First-principles data

Task: estimate the r²SCAN result for Ca3Mg5Pd2 (No. 127).
Answer: mean atomic volume 24 Å³/atom

Q: What does r²SCAN give for MgB2H6 (No. 148)?
A: The mean atomic volume is 9 Å³/atom.

Task: estimate the r²SCAN+rVV10 result for Pt2H (P-4m2).
Answer: mean atomic volume 11 Å³/atom

Task: estimate the r²SCAN+rVV10 result for SiS4 (No. 141).
Answer: mean atomic volume 26 Å³/atom

Task: estimate the r²SCAN result for CsCuMgS2 (No. 119).
Answer: mean atomic volume 24 Å³/atom

Q: What does r²SCAN give for CaYCdTl (F-43m)?
A: The mean atomic volume is 27 Å³/atom.

Q: What does r²SCAN give for Cs2NaYCl6 (Fm-3m)?
A: The mean atomic volume is 31 Å³/atom.
When it is measured, the volume is 30.97 Å³/atom (diffraction).

Task: estimate the r²SCAN+rVV10 result for K6Na(AsF6)7 (P-3).
Answer: mean atomic volume 16 Å³/atom

Task: estimate the HSE06 result for Li2CuBN2 (No. 139).
Answer: mean atomic volume 10 Å³/atom

Task: estimate the r²SCAN result for Ni2CuAgSn4 (No. 164).
Answer: mean atomic volume 19 Å³/atom

Q: What does PBEsol give for Sc4Zr4Pt7Cu (No. 215)?
A: The mean atomic volume is 18 Å³/atom.

Task: estimate the r²SCAN result for LiPt4Ga8 (Pm-3m).
Answer: mean atomic volume 16 Å³/atom

Task: estimate the r²SCAN+rVV10 result for NiHfS2 (No. 164).
Answer: mean atomic volume 17 Å³/atom

Q: What does r²SCAN+rVV10 give for BaTaTe3 (P63/mmc)?
A: The mean atomic volume is 32 Å³/atom.

Q: What does r²SCAN give for AgSb2S3Br (No. 11)?
A: The mean atomic volume is 26 Å³/atom.

Q: What does r²SCAN give for Ho2MgZrAs4 (No. 123)?
A: The mean atomic volume is 22 Å³/atom.